Simulation summary

EAM (force field) predicts that the rhombohedral Ni$_4$Pd$_2$Co(11$\bar{2}$0) surface (R3m) (3.9 Å film) has a surface energy of 1.91 J/m2. HSE06 predicts that the tetragonal Bi$_4$Y$_5$S(001) surface (I4/m) (6.1 Å film) has a calculated band gap of 0.00 eV. r2SCAN predicts that La2Ni4Sb2CN (C2/m) has a density of states within about 0.4 eV of the Fermi level of 0.680 states/eV per atom, a shear modulus (Hill average) of 48.89 GPa, a Young's modulus (Hill average) of 128.5 GPa, an energy of mixing from LaNi2SbN and LaNi2SbC in the Cmcm structure of 1.805 meV/atom, a Poisson's ratio (Hill average) of 0.314 and a longitudinal speed of sound in a polycrystal of 4.806 km/s. HSE06 gives neutral zinc on the cadmium site (ZnCd) (site 1 of 2) in orthorhombic ZnCd$_3$S$_2$Se$_2$ (Cmm2) (32-atom cell, from the pure elements) (remark: doubtful: it includes the strain energy of another functional's geometry) a formation energy of -0.24 eV. HSE06 gives the (010) surface of Ba2IrPdIn4 (Amm2) (9.0 Å film) a work function of 3.25 eV. PBEsol predicts that trigonal Al$_2$LaC$_2$ (P$\bar{3}$m1) has a density of states within about 0.2 eV of the Fermi level of 0.248 states/eV per atom, a shear modulus (Hill average) of 116.9 GPa, a Young's modulus (Hill average) of 275.8 GPa, an elastic constant C11 of 279.7 GPa, an elastic constant C12 of 59.74 GPa and an elastic constant C13 of 82.56 GPa. r2SCAN gives the monoclinic SnZrSr$_2$O$_6$(010) surface (P2$_1$/c) (11.5 Å film) an electron affinity of 2.94 eV. HSEsol gives neutral selenium on the tin site (SeSn) in tetragonal SnLaSe (P4/nmm) (24-atom cell) a density of states within about 0.4 eV of the Fermi level of 0.365 states/eV per atom. mBEEF predicts that a neutral In vacancy (site 2 of 5) in In5Al3As8 (Cm) (32-atom cell, from the pure elements) (remark: doubtful: it includes the strain energy of another functional's geometry) has a formation energy of 3.65 eV. SOGGA predicts that the orthorhombic NiPd$_2$(010) surface (Immm) (9.2 Å film) has a density of states within about 0.2 eV of the Fermi level of 1.712 states/eV per atom, a spin polarisation near the Fermi level of -67.17 % and a largest spin moment on one atom of 0.934 μB. HSE06 predicts that the hexagonal In$_3$NiPt$_2$La$_3$(10$\bar{1}$0) surface (P$\bar{6}$2m) (6.6 Å film) has a density of states within about 0.2 eV of the Fermi level of 0.519 states/eV per atom. MACE-MPA-0 (machine-learned potential) gives tetragonal SnZr$_2$Mg (I4/mmm) a volume of 21.7 Å³/atom. LDA predicts that Al substituting for Pt (next to 1 Au, 10 Pt and 1 Sn) in Pt4AuSn (P21/m) (1 in 16) has a density of states within about 0.4 eV of the Fermi level of 0.477 states/eV per atom. PBEsol gives the tetragonal Rh$_5$Fe$_4$Mg(110) surface (P4/mmm) (8.4 Å film) a mean distance to the nearest neighbour of 2.515 Å, a distance between the film's outermost nuclei of 6.842 Å and a shortest distance between two atoms of 2.423 Å. SevenNet-0 (machine-learned potential) gives orthorhombic Ni$_2$ZrMg (Amm2) a shear modulus (Hill average) of 22.56 GPa, a Young's modulus (Hill average) of 63.57 GPa, a Poisson's ratio (Hill average) of 0.409, a longitudinal speed of sound in a polycrystal of 4.961 km/s, a transverse speed of sound in a polycrystal of 1.946 km/s and an elastic Debye temperature of 259.3 K. rev-vdW-DF2 gives a sheet of orthorhombic VS$_2$ (Cmce) (2 layers) a work function of 6.19 eV. Experimentally, Au2Nb (P6/mmm) has a volume of 16.69 Å³/atom (diffraction). PET-OMat-S (machine-learned potential) predicts that orthorhombic Au$_2$Nb (Cmmm) has a volume of 17.5 Å³/atom. HISS gives a neutral Sn-on-Rh antisite in CaRh3Sn2 (P6mm) (36-atom cell) a density of states within about 0.4 eV of the Fermi level of 0.275 states/eV per atom. HSE06 gives the (001) surface of Hf2Ni3Cu4 (C2/m) (6.0 Å film) a work function of 4.62 eV. SevenNet-0+D3(BJ) (machine-learned potential) predicts that a substitutional sulfur impurity at the oxygen site (SO) (next to 1 Ca, 1 Te and 1 Zr) in orthorhombic Zr$_2$CaTeO$_8$ (Cmmm) (1 in 16) has a substitution energy of 3.38 eV. HSE06 predicts that a substitutional tin impurity at the aluminum site (SnAl) (next to 4 As) in rhombohedral Al$_2$Ga$_5$As$_6$Sb (R3m) (1 in 6) (remark: doubtful: it includes the strain energy of another functional's geometry) has a substitution energy of 2.02 eV. PET-OMat-S (machine-learned potential) gives Sc2TiMnSi2 (P-4m2) a formation energy of -0.68 eV/atom. HSEsol gives the monoclinic BiCuBaSe$_3$(010) surface (P2$_1$/m) (10.4 Å film) a calculated band gap of 1.58 eV. LDA gives a substitutional silicon impurity at the carbon site (SiC) (5-fold site) in monoclinic Mg$_2$C$_3$ (C2/m) (1 in 36) a calculated widest gap near the Fermi level of 1.146 eV and a calculated gap between filled and empty levels of 1.146 eV. r2SCAN gives a neutral O vacancy (site 2 of 4) in ZnTiNb2O8 (P2) (24-atom cell) a net spin moment of the cell of 2 μB and a largest spin moment on one atom of 0.566 μB. HSE06+D3(BJ) predicts that a neutral native hafnium interstitial (Hf$_{\mathrm{i}}$) in trigonal TiHf$_3$S$_4$Se$_4$ (P$\bar{3}$m1) (36-atom cell) has a calculated gap between filled and empty levels of 0.000 eV. r2SCAN predicts that a (100)-oriented Pb3SSeTe surface (C2/m) (13.0 Å thick film) has an electron affinity of 3.63 eV. optB88-vdW predicts that the hexagonal In$_3$AgIr$_2$Y$_3$(10$\bar{1}$0) surface (P$\bar{6}$2m) (19.7 Å film) has a work function of 3.07 eV. SOGGA11 predicts that neutral scandium on the zinc site (ScZn) in cubic ZnPdCoSc (F$\bar{4}$3m) (32-atom cell, from the pure elements) (remark: doubtful: it includes the strain energy of another functional's geometry) has a formation energy of 0.28 eV. PBEsol predicts that tetragonal RuMnNbTi (P4mm) has a volume of 14.0 Å³/atom. mBEEF predicts that Bi substituting for Si in Ag2FeSiS4 (Pc) (1 in 4) (remark: doubtful: it includes the strain energy of another functional's geometry) has a substitution energy of 2.41 eV. r²SCAN+D3(BJ) gives a sheet of Nb2Sn3S7Se3 (Cm) (1 layer) a mean distance to the nearest neighbour of 2.518 Å, a height between the outermost atoms of 3.572 Å, a lattice constant a of 3.606 Å and a lattice constant b of 32.78 Å.